CdTe₂Zn (space group Cm, #8) was studied in HSE06@PBE, where its calculated energy band gap equals 1.62 eV.
Within PBE, MgNi2P (space group Pnma) is found to have a calculated energy band gap of 0.00 eV.
Within LDA, the (110) surface of rutile TiO2 (space group P42/mnm) (12.9 Å film) is found to have a calculated energy band gap of 2.02 eV. When bulk TiO2 (rutile, P42/mnm) is measured, the band gap is 3.0 eV.
Within PBEsol, the (101̄0) surface plane of hexagonal GaN (5.5 Å film) is found to have a calculated energy band gap of 1.93 eV. In the lab, bulk GaN (wurtzite, P63mc) shows a band gap of 3.39 eV (298 K).
The (100) surface plane of GaInN₂ (space group Pmn2₁, #31) (8.5 Å film) was studied in HSE06@PBE, where its calculated energy band gap equals 1.67 eV. As measured, In0.5Ga0.5N (alloy, wurtzite, P63mc) has a band gap of 1.75 eV (film, 295 K, optical absorption).
The (11-20) surface of In2GaAs3 (space group P3m1) (4.2 Å film) was studied in HSEsol, where its calculated energy band gap equals 2.16 eV.
The (101) surface plane of Bi₂O₂Se (space group I4/mmm, #139) (7.4 Å film) was studied in r²SCAN+D4, where its calculated energy band gap equals 2.12 eV.
Within HSE06@PBE, the (112̄0) surface plane of CdMgSSe (space group R3m, #160) (6.2 Å film) is found to have a calculated energy band gap of 3.05 eV.
Within LDA, CdHf₂ (space group I4/mmm, #139) is found to have a calculated energy band gap of 0.00 eV.
Within r²SCAN, the (112̄0) surface plane of CHfNTi (space group R3m, #160) (6.3 Å film) is found to have a calculated energy band gap of 0.00 eV.
A (0001) film of MgTiO3 (about 9 Å thick, with Sn for the outermost Mg) was studied in r²SCAN+rVV10, where its calculated energy band gap equals 3.17 eV.
The (0001) surface plane of alpha-quartz O₂Si (9.1 Å film) was studied in HSE06@PBE, where its calculated energy band gap equals 5.64 eV. As measured, bulk O2Si (hexagonal, P3121) has a band gap of 8.9 eV (direct).
The (010) surface plane of CoIn₂Na₃O₆ (space group C2/m, #12) (9.4 Å film) was studied in HSE06, where its calculated energy band gap equals 2.81 eV.
Within PBE, ζ-C₃Nb₄ is found to have a calculated energy band gap of 0.00 eV.
Within vdW-DF-cx, BaSi₄Sr (space group I4̄m2, #119) is found to have a calculated energy band gap of 0.00 eV.
Within PBE, LaO₈ScTa₂ (space group I4̄, #82) is found to have a calculated energy band gap of 3.77 eV.
The (010) surface plane of AlAs₃GaIn (space group Imm2, #44) (4.2 Å film) was studied in HSE06@PBE, where its calculated energy band gap equals 2.01 eV.
A 2D sheet of Al₃GaIn₂Se₄Te₂ was studied in HSE06@PBE, where its calculated energy band gap equals 2.63 eV.
The (100) surface of LaRu2Si2 (space group I4/mmm) (8.4 Å film) was studied in PBE, where its calculated energy band gap equals 0.00 eV. Measurements on bulk LaRu2Si2 (ThCr2Si2 type, I4/mmm) find a band gap of 0 eV (a metal, no gap).
Cd₃S₅Zn₂ (space group Cm, #8) was studied in HSE06@PBE, where its calculated energy band gap equals 2.40 eV.
Within PBE0@PBE, the (112̄0) surface plane of ClLi₄P (space group R3̄m, #166) (8.4 Å film) is found to have a calculated energy band gap of 2.84 eV.
Within r²SCAN+D3(BJ), Sb4Se3Te3 (space group C2/m) (remark: doubtful: the gap is so narrow that the bands may be crossed or inverted) is found to have a calculated energy band gap of 0.14 eV. In the lab, Sb2Se1.5Te1.5 (alloy) shows an optical gap of 0.09 eV (optical properties).
Within PBE+D3(BJ), the (112̄0) surface plane of N₂SiZn (space group R3̄m, #166) (4.3 Å film) is found to have a calculated energy band gap of 0.00 eV.
zinc-blende CdTe (space group F-43m) was studied in PBE, where its calculated energy band gap equals 0.75 eV. In the lab, CdTe (F-43m) shows a band gap of 1.5 eV (zinc blende).